| formula | space group | observed | functional | result |
|---|---|---|---|---|
| CsCuZrS₃ | Cmcm, No. 63 | band gap 1.42 eV (diffuse reflectance) | r2SCAN0 | calculated band gap 2.43 eV |
| β-gallium(II) sulfide | - | Debye temperature 215 K (hexagonal) | PBE0 | θD 206 K |
| LaRu4P12 | Im-3 | - | rev-vdW-DF2 | magnetic moment 0.00 μ_B/atom |
| L21 Pd₂TiIn | - | - | DFT (PBE) | magnetic moment 0.00 μ_B/atom |